r2SCAN gives Au-site Ag (Ag_Au) in AuCu I (25% Ag-doped) a N(E) within ~0.4 eV of EF of 0.287 states/eV per atom.
optB88-vdW predicts that Ta3WSe8 in Cm, monoclinic has a N(E) within ~0.4 eV of EF of 0.483 states/eV per atom.
PBEsol gives PtAu5Sn6Sb6 in R3, rhombohedral (pair in the close arrangement) a N(E) within ~0.4 eV of EF of 0.490 states/eV per atom.
PBEsol gives hexagonal FeGe a N(E) within ~0.4 eV of EF of 0.861 states/eV per atom, a spin polarization ratio near the Fermi energy of -55.13 % and a largest local magnetic moment (spin contribution) of 1.328 μ_B. In the lab, it shows an ordered moment of 1.6 μB (single crystal, for Fe, 4.2 K, single-crystal neutron diffraction).
r2SCAN gives 1T-TiSe2 a N(E) within ~0.4 eV of EF of 0.289 states/eV per atom.
r2SCAN gives Ta substituting for Hf in Hf4SiP in P4/mcc (1 in 16) a N(E) within ~0.4 eV of EF of 0.386 states/eV per atom.
LDA predicts that Ti-site Mo (Mo_Ti) in TiPt7 in C2/m, monoclinic (site fraction 1/4) has a N(E) within ~0.4 eV of EF of 0.934 states/eV per atom.
TM predicts that a neutral Zn antisite on the Ag site (Zn_Ag) in MgAgZn2 in I-4m2, tetragonal (cell size N_atoms = 32) has a N(E) within ~0.4 eV of EF of 0.274 states/eV per atom.
LDA predicts that a neutral Ag vacancy (site 1 of 7) in Ag14GaSn in Amm2 (32-atom cell) has a N(E) within ~0.4 eV of EF of 0.303 states/eV per atom.
r2SCAN predicts that the neutral Fe vacancy (V_Fe) in MoFe4 in I4/m, tetragonal (cell size N_atoms = 25) (remark: doubtful) has a N(E) within ~0.4 eV of EF of 0.633 states/eV per atom, a spin polarization ratio near the Fermi energy of -8.94 %, a net spin magnetisation per cell of 42.51 μ_B and a largest local magnetic moment (spin contribution) of 2.622 μ_B.
PBEsol gives Sc8Sn3Bi in I4mm a N(E) within ~0.4 eV of EF of 0.909 states/eV per atom and an enthalpy of mixing ΔH_mix from the P4/nmm end members Sc2Sn and Sc2Bi of -7.084 meV/atom.
N12 gives the neutral Ba vacancy (V_Ba) in Ba2Ag3In4Ga in P-4m2, tetragonal (cell size N_atoms = 30) a N(E) within ~0.4 eV of EF of 0.559 states/eV per atom.
LDA gives a neutral Co vacancy in NbCo2Al3 in P4/mmm (24-atom cell) a N(E) within ~0.4 eV of EF of 0.541 states/eV per atom.
r2SCAN predicts that ordered Y4CSe1.5S0.5 in C2/m, monoclinic has a N(E) within ~0.4 eV of EF of 0.515 states/eV per atom and an enthalpy of mixing ΔH_mix from the Cmmm end members Y4CS2 and Y4CSe2 of 3.241 meV/atom.
optB88-vdW gives TiPt3Se8 in P-3m1, trigonal a N(E) within ~0.4 eV of EF of 0.285 states/eV per atom.
HSE06 predicts that Mg-site Ca (Ca_Mg) in MgTa3B8 in P6/mmm, hexagonal (site fraction 1/4) has a N(E) within ~0.4 eV of EF of 0.198 states/eV per atom.
r²SCAN+rVV10+SOC gives MgSc2In in Cmcm, orthorhombic a N(E) within ~0.4 eV of EF of 0.721 states/eV per atom.
PBEsol gives HfAu8 in I4/mmm, tetragonal a N(E) within ~0.4 eV of EF of 0.478 states/eV per atom.
rMS-RPBEl gives As substituting for Si in Pt5AgSi in P4/mmm (1 in 4) a N(E) within ~0.4 eV of EF of 0.725 states/eV per atom.
HSE06 gives HfNi3Zn2 in P-3m1 a N(E) within ~0.4 eV of EF of 0.453 states/eV per atom.
PBEsol gives Ti-site Ni (Ni_Ti) (15-fold site) in hexagonal Ti5Si3 (site fraction 1/20) a N(E) within ~0.4 eV of EF of 0.739 states/eV per atom.
r²SCAN+D3(BJ) predicts that a neutral Al-on-Nb antisite (site 4 of 5) in TiNb12Al3 in Pmmm (32-atom cell) has a N(E) within ~0.4 eV of EF of 0.954 states/eV per atom.
r2SCAN predicts that Al-site Ga (Ga_Al) in Rh2CuAl in P4/mmm, tetragonal (site fraction 1/8) has a N(E) within ~0.4 eV of EF of 0.812 states/eV per atom.
PBEsol predicts that Mg substituting for Ca (7-fold site) in Ca5Ir3O12 in P-62m (1 in 10) has a N(E) within ~0.4 eV of EF of 0.524 states/eV per atom.
PBEsol predicts that Sc2RhGa8 in Cmmm, orthorhombic has a N(E) within ~0.4 eV of EF of 0.325 states/eV per atom.
r2SCAN predicts that neutral C in an interstitial position (C_i) in RhPdIn2 in P4/mmm, tetragonal (cell size N_atoms = 32) has a N(E) within ~0.4 eV of EF of 0.379 states/eV per atom.
HSE06 gives the neutral Ru self-interstitial (Ru_i) in CaRuB in P4/nmm, tetragonal (cell size N_atoms = 24) a N(E) within ~0.4 eV of EF of 0.410 states/eV per atom.
rev-vdW-DF2 gives Mg-site Li (Li_Mg) (12-fold site) in Mg8LaZn4 in C2/m, monoclinic (site fraction 1/16) (remark: doubtful) a N(E) within ~0.4 eV of EF of 0.375 states/eV per atom.
r²SCAN+SOC predicts that Ta2Nb3C2N3 in P3m1 has a N(E) within ~0.4 eV of EF of 0.432 states/eV per atom.
r2SCAN gives Cu substituting for Ru in Sc3Ru3BP2 in P-62m (11.1% Cu) a N(E) within ~0.4 eV of EF of 0.329 states/eV per atom.
HSE06 gives the neutral Pt vacancy (V_Pt) in Fe3PtNi4 in R-3m, rhombohedral (cell size N_atoms = 32) (remark: doubtful: the run may have ended in a false, metastable or unconverged electronic or spin state) a N(E) within ~0.4 eV of EF of 0.327 states/eV per atom, a spin polarization ratio near the Fermi energy of -36.85 %, a net spin magnetisation per cell of 52.63 μ_B and a largest local magnetic moment (spin contribution) of 3.326 μ_B.
PBEsol gives As-site Ti (Ti_As) in enargite Cu3AsS4 (site fraction 1/4) a N(E) within ~0.4 eV of EF of 0.352 states/eV per atom.